First-principles data

GGA-PBEsol gives ruthenium bismuth oxide (RuBi2O6) in C2/m, No. 12 an E_f of -1.19 eV per atom.
r²SCAN predicts that SbGaF6 in R-3, No. 148 (remark: doubtful) has a m_e* of 0.70 m_0.
PET-OMat-S (machine-learned potential) gives intermetallic Ag4Co in Ibam, No. 72 (+1.5% strain applied along the [100] axis) an elastic strain energy of 0.532 meV/atom and a uniaxial stress σ (positive in tension) of 0.680 GPa.
HSE gives Fe6CGe2 in P-62m, No. 189 (remark: doubtful: the cell isn't fully relaxed) a cell volume per atom of 12.4 Å³ per atom.
mBEEF predicts that NiAs-type AlAs in P63/mmc (+1% biaxial strain in the (0001) plane) has a cell volume per atom of 18.1 Å³ per atom. In experiments on unstrained AlAs (F-43m), the volume is 22.67 Å³/atom (diffraction).
r²SCAN predicts that ordered Cd0.875Zn0.125Se0.125Te0.875 in R3m, No. 160 (biaxial ε_∥ = +1%, (0001) plane) has a cell volume per atom of 34.0 Å³ per atom.
r²SCAN gives intermetallic Au2Zn3Ga3 in R32, No. 155 a calculated band gap of 0.00 eV.
r2SCAN+rVV10 predicts that tin selenide (SnSe) in Cmcm, No. 63 (in the PbSe lattice) has a ⟨d_NN⟩ of 2.693 Å and a ⟨d_NN⟩ (Sn site, 5-fold coordination) of 3.009 Å.
SOGGA11 gives intermetallic TaPd4 in I4/m, No. 87 an E_f of -0.43 eV per atom.
DFT-LDA predicts that erbium oxyfluoride (ErOF) in R-3m, No. 166 (biaxial ε_∥ = +2%, (0001) plane) has a max. atomic spin moment m_s of 2.849 μ_B.
PET-OMat-S (machine-learned potential) predicts that iron cobalt ruthenium germanide (FeCoRuGe) in P3m1, No. 156 (P3m1 configuration, 67% heteroatomic pairs) has an E_f of -0.14 eV per atom.
rev-vdW-DF2 predicts that SiSb4S7 in P-3m1 has a Voigt–Reuss–Hill shear modulus of 25.74 GPa, a VRH Young's modulus of 63.19 GPa, an elastic modulus C11 of 99.54 GPa, an elastic modulus C12 of 26.41 GPa and an elastic modulus C13 of 20.53 GPa.
PET-OMAD-S (machine-learned potential) gives Ga4BNAs4 in Imm2, No. 44 an E_f of 0.03 eV per atom.
MACE-MPA-0 (machine-learned potential) predicts that carbon (C) in C2/m, No. 12 (+1% strain applied along the [100] axis) has an elastic strain energy of 2.157 meV/atom and a uniaxial stress σ (positive in tension) of 11.21 GPa.
DFT-LDA gives manganese (Mn) in P63/mmc, No. 194 (at 15 GPa) a calculated band gap of 0.00 eV. Experimentally, Mn (phase not stated) at ambient pressure has a band gap of 0 eV (a metal, no gap).
MACE-MPA-0 (machine-learned potential) predicts that Y6AsP4Bi in C2/m, No. 12 has an E_f of -1.46 eV per atom.
vdW-DF-C09 gives manganese gallium oxide (Mn7Ga2O6) in C2/m, No. 12 a magnetic moment of 1.67 Bohr magnetons per atom.
GGA-PBEsol predicts that CdSn3TeSe3 in Amm2 has an E_f of -0.39 eV per atom.
optB88-vdW predicts that Sb2Se in C2/m, No. 12 (remark: doubtful: it includes the strain energy of another functional's geometry) has an E_f of 0.03 eV per atom.
r²SCAN gives y-yttrium disilicate (biaxial ε_∥ = -1%, (010) plane) a m_e* of 0.49 m_0.
MACE-MPA-0 (machine-learned potential) predicts that VGeO4 in I-4, No. 82 (remark: doubtful: it relaxed to a cell whose proportions differ from the given one's by over 8%) has a bulk modulus of 19 GPa.
MS1 gives Ga2TeSe in P-6m2 (P-6m2 order with 0% unlike pairs) (remark: doubtful: it includes the strain energy of another functional's geometry) a relative energy taking the P-6m2 atomic ordering with 33% unlike-species pairs as zero of 0.124 meV/atom.
SOGGA predicts that Lu2SbO2 in I4/mmm has a cell volume per atom of 17.9 Å³ per atom.
r²SCAN predicts that triiron aluminide (Fe3Al) in Fm-3m, No. 225 (biaxial ε_∥ = -1%, (111) plane) has a magnetic moment of 1.85 Bohr magnetons per atom. In the lab, unstrained Fe3Al (Fm-3m) shows a saturation moment per atom of 1.3 μB.